TiNb2TaC4 (space group Pmm2) / DFT (PBEsol) / minimum optical phonon frequency ω_min at the Γ point (imaginary modes negative): 129.8 cm⁻¹ / electron-phonon coupling constant λ: 0.642 / average distance an electron travels between collisions at 300 K: 4.918 nm
Li6SbO5I (space group F-43m) / vdW-DF2 / minimum optical phonon frequency ω_min at the Γ point (imaginary modes negative): 84.93 cm⁻¹
Ti5Al2 (space group C2/m), external pressure of 3 GPa / DFT-LDA / near-Fermi-level density of states (DOS, window half-width ≈ 0.2 eV): 1.001 states/eV per atom
Ta4AlW5 (space group P4/mmm) / SevenNet-0 (machine-learned potential) / minimum optical phonon frequency ω_min at the Γ point (imaginary modes negative): 40.84 cm⁻¹
In2BNP2 (space group Cm) / SCAN+rVV10 / enthalpy of formation: -0.17 eV per atom
WRu4Al3 (space group P4/mmm) / PET-OMat-S (machine-learned potential) / bulk modulus B: 228 GPa
ScRhAgAu (space group Pmmm) / r2SCAN meta-GGA / ρ(300 K): 8.9 micro-ohm cm
t-ZrO2, +1% biaxial strain parallel to (100) / r2SCAN meta-GGA / E_strained − E_unstrained: 1.762 meV per atom / average in-plane stress (σxx + σyy)/2 (tensile > 0): 2.735 GPa
Mg2Cd2HgSeTe4 (space group Cm), -2% biaxial strain in the (010) plane / HSE06 hybrid DFT / calculated Eg (direct): 1.571 eV / E_strained − E_unstrained: 5.540 meV per atom / average in-plane stress (σxx + σyy)/2 (tensile > 0): -1.326 GPa
Rb2AuCl (space group Cmcm), ε_[010] = -1.2%, uniaxial / r2SCAN meta-GGA / atomic volume: 36.4 Å3/atom
B7P4Sb3 (space group R3m) / r2SCAN meta-GGA (remark: doubtful: the gap is so narrow that the bands may be inverted) / electron band mass: 0.36 m_e
HfAgZn2 (space group F-43m) / DFT (PBEsol) / bulk modulus B: 123 GPa
ZrMo3Ge2 (space group I4mm) / DFT (PBEsol) / near-Fermi-level density of states (DOS, window half-width ≈ 0.2 eV): 0.711 states/eV per atom / intraband plasma frequency ωp (isotropic average): 2.926 eV / intraband plasma frequency ωp (E ∥ ab): 3.011 eV / c-axis Drude plasma frequency: 2.749 eV / mean ρ0 × λ over crystal directions: 18.75 10⁻¹⁶ Ω m² / ab-plane ρ × λ: 18.32 10⁻¹⁶ Ω m²
BiSb3O8 (space group C2), +1% biaxial strain in the (001) plane / PET-OMAD-S (machine-learned potential) / atomic volume: 13.0 Å3/atom
Te (space group Cmmm) / HSE06+D3(BJ) / calculated band gap Eg: 0.00 eV; vs experiment: Te (P3121): band gap = 0.34 eV (bulk)
CaOCl (space group C2/m) / HSE06+BSE / binding energy of the lowest Q = 0 exciton: 3.233 eV / lowest bright exciton energy: 4.706 eV
Sr3PbS4 (space group Pmmm), on the lattice of Sr3PbSe4 / r²SCAN0 / calculated Eg (direct): 3.974 eV
Sr2CN2Cl2 (space group C2/m) / DFT (PBEsol) / enthalpy of formation: -1.65 eV per atom
Li2TlGaS4 (space group I-4) / PET-OMAD-S+D3(BJ) (machine-learned potential) / enthalpy of formation: -0.93 eV per atom
IrSnSe4 (space group C2/m), +0.8% biaxial strain in the (100) plane / vdW-DF-cx / atomic volume: 23.6 Å3/atom
In3Al2P4Sb (space group R3m) / optB88-vdW / atomic volume: 26.0 Å3/atom
Ag2Cu3Al2 (space group C2/m) / r2SCAN meta-GGA / near-Fermi-level density of states (DOS, window half-width ≈ 0.2 eV): 0.247 states/eV per atom
NbSnS2Se2 (space group P-6m2) / BEEF-vdW / near-Fermi-level density of states (DOS, window half-width ≈ 0.2 eV): 0.685 states/eV per atom
LaSn (space group Cmcm) / r2SCAN meta-GGA / mass density: 6.625 g/cm³ / average nearest-neighbor distance: 3.186 Å / length of lattice vector a: 4.836 Å / lattice parameter b: 12.01 Å / unit-cell edge length c: 4.449 Å / ⟨d⟩ from the Sn site to its 2 NNs: 3.042 Å; vs experiment: a = 4.763, b = 11.911, c = 4.409 Å (single crystal, single-crystal X-ray diffraction, on the paper's own axes)
MgSe (space group P4/nmm) / HSE06+D3 (remark: doubtful: two programs disagree under rev-vdW-DF2) / unit-cell edge length c: 4.487 Å
Ba2SrNa (space group P4mm) / DFT (PBEsol) / bulk modulus B: 9 GPa
Ti4Fe (space group I4/m), +0.8% biaxial strain parallel to (001) / DFT (PBEsol) / near-Fermi-level density of states (DOS, window half-width ≈ 0.2 eV): 1.294 states/eV per atom / E_strained − E_unstrained: 1.396 meV per atom / average in-plane stress (σxx + σyy)/2 (tensile > 0): 1.952 GPa
LaMg (space group Cmcm), keeping the LaIn lattice / HSE06 hybrid DFT / near-Fermi-level density of states (DOS, window half-width ≈ 0.2 eV): 1.595 states/eV per atom / mean magnitude of the group velocity on the Fermi surface: 2.629 10⁵ m/s
HgScAu2Si2 (space group P-6m2), +1.5% biaxial strain parallel to (0001) / r2SCAN meta-GGA / length of lattice vector a: 4.291 Å / unit-cell edge length c: 7.055 Å / mass density: 10.27 g/cm³ / average nearest-neighbor distance: 2.657 Å / minimum first-shell coordination distance d_min of Si: 2.539 Å / first-shell Si bond distance (max.): 2.790 Å
Si2CGe (space group P3m1), +2.4% biaxial strain in the (0001) plane / DFT (PBEsol) / ab-plane ρ × λ: 19.73 10⁻¹⁶ Ω m² / c-axis resistivity–mean free path product: 66.50 10⁻¹⁶ Ω m² / E_strained − E_unstrained: 9.938 meV per atom / average in-plane stress (σxx + σyy)/2 (tensile > 0): 4.566 GPa
Y2Pt6B (space group Fm-3m) / SevenNet-l3i5 (machine-learned potential) (remark: doubtful: the cell is unstable against strain in DFT) / longitudinal wave speed cL in a polycrystal: 3.838 km/s / polycrystalline shear wave velocity: 1.439 km/s / Debye temperature ΘD from the average sound velocity: 190.2 K
K2VBr3F (space group Immm) / r²SCAN+D3(BJ)-ATM (remark: not the ground state) / largest on-site spin moment: 2.377 Bohr magnetons